First-principles data

## α-GeSe, atomically thin sheet, 1L
rev-vdW-DF2 results
VBM depth below vacuum: 4.67 eV
observed: GeSe (orthorhombic (GeS-type, Pnma)): ionisation energy = 5.47 eV (photoemission)

## cubic Be₄Te₃Se (P4̄3m)
PBE+D3(BJ)+SOC results
V/N: 20.1 A^3/atom

## cubic Hg₄TeSe₃ (P4̄3m)
rSCAN results
remark: doubtful: it includes the strain energy of another functional's geometry
ΔHf: -0.27 eV atom⁻¹

## monoclinic MoSeTe (Pm), atomically thin sheet, 2 monolayers
DFT (LDA) results
mean density of states in a window of roughly ±0.2 eV centred on EF: 0.265 states/eV per atom

## orthorhombic TiMo (Cmmm), (010) facet, t_film = 13.9 Å
DFT (LDA) results
work function: 4.86 eV

## C (Fmmm), O substituting for C, 1 in 48
r2SCAN+rVV10 results
calculated HOMO-LUMO gap: 0.000 eV

## YCI, atomically thin sheet
revPBE results
work function: 4.28 eV

## Hf3Si2 (P4/mbm), Zr substituting for Hf (6-fold site), 16.7% Zr
TPSS results
mean density of states in a window of roughly ±0.4 eV centred on EF: 0.676 states/eV per atom

## monoclinic TiGe₂O₆ (C2)
DFT-r2SCAN results
V/N: 15.1 A^3/atom

## tetragonal SiS2 (I-42d)
DFT-PBE results
C44: 28.70 GPa
VRH Poisson's ratio: 0.196
longitudinal acoustic velocity (polycrystalline average): 4.747 km s⁻¹
transverse acoustic velocity vT in polycrystalline form: 2.920 km s⁻¹
Debye temperature from elastic constants: 336.8 K

## hexagonal ZrSiC₂ (P6₃mc), (101̄0) facet, t_film = 8.6 Å
DFT-PBEsol results
calculated electronic band gap: 0.23 eV

## hexagonal SrAlSi (P6̄m2), Bi on the Si site (Bi(Si)), sublattice concentration 1/8
SCAN results
remark: doubtful: it includes the strain energy of another functional's geometry
substitution energy: 0.67 eV

## tetragonal HfZr₃CN₃ (I4mm)
RPBE results
mean density of states in a window of roughly ±0.4 eV centred on EF: 0.267 states/eV per atom

## Ta2O5, (010) film, about 13 Å thick
WC results
VBM depth below vacuum: 5.65 eV

## CoNi3 (P63/mmc)
DFT (LDA) results
mean density of states in a window of roughly ±0.2 eV centred on EF: 1.561 states/eV per atom
spin polarization P close to the Fermi level: -77.13 %
maximum atom-resolved spin moment: 1.673 Bohr magnetons
observed: CoNi3 (Fm-3m): ordered moment = 1.9 μB (for Co, neutron diffraction)

## trigonal TaNbN (P3m1), (112̄0) facet, t_film = 7.7 Å
DFT-r2SCAN results
mean density of states in a window of roughly ±0.2 eV centred on EF: 0.550 states/eV per atom